Zr3Pt4As4 (zirconium platinum arsenide) in I-42m, in the Zr3Pt4Sb4 lattice / r²SCAN / ⟨d_NN⟩ 2.685 Å / d_avg (As site to first-shell neighbours) 2.889 Å
Pb4SnS5 (lead tin sulfide) in C2/m / vdW-DF3-opt2 / theoretical band-gap energy 0.2 eV; vs expt.: Pb0.8Sn0.2S (alloy, Pnma): band gap = 1.22 eV (295 K, diffuse reflectance)
Li2BaSnTe2Se2 in Fmm2 / PBEsol / bulk modulus K 28 GPa
AuCuGa2O4 (gold copper gallium oxide) in P-6m2 / PBEsol (remark: without LO-TO splitting) / maximum zone-center phonon frequency (no LO-TO splitting) 728 cm⁻¹
ordered Cd2Ta0.5Nb0.5N3 in C2 / PBEsol / arithmetic mean of the Voigt and Reuss shear moduli 33.09 GPa / Young's modulus (Voigt–Reuss–Hill average) 91.40 GPa / polycrystalline Poisson's ratio ν (Hill average) 0.381 / polycrystalline longitudinal sound velocity 4.737 km/s / polycrystalline transverse sound velocity 2.077 km/s
TiS in P63/mmc / AM05+SOC / mean density of states in a window of roughly ±0.2 eV centred on E_F 0.555 states/eV per atom / average electron speed at the Fermi level 2.781 10⁵ m/s
Ca2Al3GaTe8 in Pm / r²SCAN / lowest zone-center optical phonon frequency (negative if imaginary) 29.21 cm⁻¹ / relative permittivity ε_r (electronic contribution, averaged over directions) 7.296 / mean long-wavelength refractive index 2.701
KSbTe2 in C2/c / PBEsol / elastic-constant Debye temperature T_D 108.6 K